Simulation summary

According to PW91, CuMn5Se6 in R-3 (remark: not the ground state) has a magnetic moment of 1.74 μB per atom. According to WC, ZrSbS2 in Pmm2 (remark: doubtful: it includes the strain energy of another functional's geometry) has a formation energy of -0.82 eV per atom. At the PET-MAD-S 1.6 (machine-learned potential) level, AlIrRuTi in P4mm shows an elastic constant C44 of 99.59 GPa, a Poisson's ratio (Hill average) of 0.260, a longitudinal speed of sound in a polycrystal of 5.676 km/s, a transverse speed of sound in a polycrystal of 3.231 km/s and an elastic Debye temperature of 442.9 K. According to PET-OMat-S (machine-learned potential), CdSnSSe in Pmm2 has a lowest optical phonon at the zone centre (negative if imaginary) of 32.70 cm⁻¹. According to DFT (PBE), MgHfTa2O8 in P2 (remark: doubtful: it includes the strain energy of another functional's geometry) has a formation energy of -3.05 eV per atom. At the r2SCAN+D3(BJ)-ATM level, Mo4Se5Te3 in Pm (-1% biaxial strain in the (001) plane) (remark: doubtful) shows a mean electronic relative permittivity of 13.65 and a long-wavelength refractive index (mean over directions) of 3.694. At the PBE+D3(BJ) level, GaInAl2Se6 in R3 (at 6 GPa) shows a theoretical smallest direct gap of 0.855 eV. At the hybrid DFT (HSE06) level, Al2GaInSb4 in P1 (P1 order with 58% unlike pairs) (remark: doubtful: it includes the strain energy of another functional's geometry) shows an energy relative to the Cm order with 46% unlike pairs of -0.755 meV/atom. According to PW91, TiCrCN in P4/mmm (remark: not the ground state) has a density of states within about 0.2 eV of the Fermi level of 0.586 states/eV per atom, a mean Fermi velocity of 3.401 10⁵ m/s, a spin polarisation near the Fermi level of 45.95 % and a largest spin moment on one atom of 1.817 μB. According to PET-OMat-S (machine-learned potential), La2Au4CdGe in R-3m (+0.8% biaxial strain in the (10-10) plane) has an energy relative to the unstrained cell of 0.599 meV/atom and a mean in-plane stress, positive in tension of 0.506 GPa. At the DFT (PBEsol) level, B1 zirconium mononitride shows a bulk modulus of 270 GPa. Measurements on it find a bulk modulus of 216 GPa (single crystal, from measured single-crystal elastic constants). At the MACE-MPA-0 (machine-learned potential) level, a nanosheet of MoSeTe (+4.8% biaxial strain in its plane) (remark: without LO-TO splitting) shows a highest zone-center phonon of 276 cm⁻¹. At the PET-OMat-S (machine-learned potential) level, BST 50/50 (BaSrTi2O6) in Amm2 (+3% biaxial strain in the (001) plane) shows a volume of 13.5 Å³ per atom. According to DFT (r2SCAN), calcium difluoride (CaF2) in Pmc2_1 has a volume of 14.2 Å³ per atom. Experimentally, CaF2 (Fm-3m) has a volume of 13.50 Å³/atom (100 K, diffraction). At the DFT (PBEsol) level, Al3Cd in P-6m2 shows a theoretical band gap of 0.00 eV. At the DFT (PBEsol) level, FeMnIn2O6 in P-6m2 (+3% biaxial strain in the (0001) plane, other dimensions held) shows a mean distance to the nearest neighbour of 2.026 Å, a shortest distance from Mn to its first shell of neighbours of 1.910 Å and a longest distance from Mn to its first shell of neighbours of 1.992 Å.